Formula & Symmetry & Case & Method & Result & lab value \\
\hline
rock-salt HfN & Fm-3m & - & GGA-PBEsol & density of states within about 0.2 eV of the Fermi energy 0.303 states/eV per atom; mean carrier speed at the Fermi energy 10.95 10⁵ m/s; ħω_p (directional average) 9.312 eV; (ρλ)_avg over directions 6.504 10⁻¹⁶ Ω m² & HfN (Fm-3m): plasma energy 8.09 eV (film, 295 K, Drude-Lorentz fit to published optical spectra) \\
LaB$_6$ & Pm-3m & +3% uniaxial strain parallel to [001] & PBEsol+SOC & computed bandgap 0.00 eV & - \\
PtCuAl & Imm2 & - & GGA-PBEsol & transverse elastic wave velocity in the polycrystal 2.359 km/s; Debye temperature from elastic constants 332.4 K & - \\
InAlN$_2$ & P3m1 & - & HSE06@PBE & computed bandgap 2.04 eV & Al0.5In0.5N (alloy, wurtzite, P63mc): optical gap 2.56 eV (film, sputtered on sapphire, degenerate n-type 10^20-10^21 cm-3, Burstein-Moss shifted) \\
InAl$_2$As$_3$ & P3m1 & - & GW (G0W0@PBE) & computed bandgap 1.34 eV & - \\
Zr$_2$HfC$_3$ & P-3m1 & - & r²SCAN & cell volume per atom 12.9 Å³ per atom & - \\
3C-SiC & F-43m & +2% uniaxial strain along [110] & GFN1-xTB (tight binding) & orientationally averaged effective hole mass (harmonic average) 0.731 m0; total energy per atom referenced to zero strain 4.826 meV per atom; stress along the uniaxial loading direction (positive for tension) 6.835 GPa & unstrained SiC (3C, F-43m): hole mass 0.45 m_e \\
B3P2N & Imm2 & - & GGA-PBE & orientationally averaged effective hole mass (harmonic average) 0.290 m0; shear modulus (VRH average) 183.4 GPa; polycrystalline Young's modulus (Hill) 420.5 GPa; maximum zone-centre phonon frequency ω$_{max}$ of the modelled cell 946.7 cm^-1; ΔE$_{mix}$ vs. F-43m BP and F-43m BN 328.6 meV per atom; ν$_H$ 0.146 & - \\